Computed values

| Formula | Space group | Case | Theory | Remark | Calculated energy band gap [eV] | experiment |
|---|---|---|---|---|---|---|
| MgMnRhPt | - | thin (110)-oriented layer, thickness of about 9 Å, with substitution of the outermost Mg by Li | HISS | - | 0.0 | - |
| Y4In3GaAl8 | I4/mmm, #139 | - | HSEsol | - | 0.0 | - |
| thallium chloride(001) surface | Fm-3m, #225 | 12.7-Å-thick slab | DFT-HSE06 | - | 3.9 | bulk TlCl (Pm-3m): band gap = 3.2 eV (single crystal, luminescence excitation spectra) |
| LaAuS2 | C2/m | (010) surface, 11.5 Å film | HSE03 | - | 2.2 | - |
| Ti4CrWGa4 | P4/m, #83 | - | TPSS | - | 0.0 | - |
| Y3Rh2Au3 | P-62m | (10-10) surface, 6.2 Å film | DFT-HSE06 | - | 0.0 | - |
| MgNiSi(100) surface | P4/nmm, #129 | 5.8-Å-thick slab | DFT-HSE06 | - | 0.0 | - |
| Mg3YZn3 | P63/m | - | DFT-HSE06 | - | 0.0 | - |
| In5Ga3Te4Se4 | Cm, #8 | two-dimensional (2D) nanosheet, 1 monolayer | rVV10 | - | 0.8 | - |
| Mg4In3Ga | P4/mmm, #123 | - | HSE12 | - | 0.0 | - |
| InGa3Se3S | Pm, #6 | two-dimensional (2D) nanosheet, 1 monolayer | PBEsol+D3 | - | 1.8 | - |
| AuCuF6 | R-3, #148 | - | rVV10 | doubtful: the gap is so narrow that the bands may be crossed or inverted | 0.1 | - |
| YPd2Sb | - | thin (11-20)-oriented layer, approximately 11 Å thick, indexed in the ordered unit cell, with Au on the outermost Pd sites | DFT-PBEsol | - | 0.0 | - |
| MgRuAs | P-62m, #189 | - | rMS-RPBEl | - | 0.0 | - |
| Pb6SeS2Br6 | C2/m, #12 | - | r²SCANh | - | 2.2 | - |
| Ba2SbAs | Cm, #8 | - | DFT-HSE06 | - | 0.3 | - |